Simulation summary

Within VASP (PBEsol), GaAs grown in a hydrogen ambient (10^−1 bar, 600 °C, anion share 0.38) with Zn at a doping level of 10^16.4 cm⁻³ and given a post-growth anneal at 400 °C (remark: in holes, at the solubility limit) is found to have a log₁₀(doping limit/cm⁻³) of 20.27. Within r²SCAN, the (100) surface of Ta2Be in I4/mcm is found to have a surface energy σ of 3.02 J/m². Within r²SCAN, trilithium tantalate (Li3TaO4) in I-43m, cubic is found to have a cell volume per atom of 9.3 Å^3/atom. In experiments on Li3TaO4 (C2/c), the volume is 9.43 Å³/atom (293 K, diffraction). Within r²SCAN, Ba2WO5 in Pnma is found to have a cell volume per atom of 15.3 Å^3/atom. vacancy-ordered double perovskite Cs2TeCl6 in Fm-3m was studied in r2SCAN+rVV10, where its net magnetic moment μ equals 0.00 μB/atom. Within r²SCAN, the uranium rhodium silicide URh2Si2 in I4/mmm, tetragonal is found to have a max. atomic moment of 2.32 μB, a magnetisation μ0M of 0.00 T, an absolute DOS spin polarization at EF of 0.0 % and an energy by which FM order is favored over the best competing order of -108 meV per magnetic atom. When URh2Si2 (I4/mmm) is measured, the ordered moment is 2 μB (ThCr2Si2 type, for U). Within r²SCAN, the (110) surface of BaPtAl in P213 is found to have a work function φ of 2.19 eV. threefold vacancy beside Si in HfO2 at Δμ(O) = −2 eV was studied in VASP (PBEsol, Makov-Payne), where its trap depth of the first electron equals 1.07 eV, its structural relaxation energy associated with the first electron equals 1.01 eV, its optical trap energy of the first electron equals 2.08 eV and its binding energy Eb equals 0.855 eV.